| formula | symmetry | case | functional | result | experiment |
|---|---|---|---|---|---|
| Cd2ZnSe3 | P3m1 | - | DFT (PBEsol) | crystal density 5.561 g/cm³; mean nearest-neighbour (NN) spacing 2.538 angstrom; lattice parameter a 4.190 angstrom; lattice constant c 10.35 angstrom; ⟨d⟩ from the Se site to its 4 NNs 2.576 angstrom | - |
| cubic BaFeO3 | Pm-3m | spins ferromagnetic | DFT (PBE) | V/N 12 Å³/atom | BaFeO3 (R3m): volume = 13.08 Å³/atom (293 K, diffraction) |
| AuAg12In3 | Pmmm | - | DFT (PBEsol) | theoretical band gap E_g 0.0 eV | - |
| InScN2 | R-3m, rhombohedral | +1.6% biaxial strain parallel to (0001) | PET-OMat-S+D3(BJ) (machine-learned potential) | V/N 12 Å³/atom | - |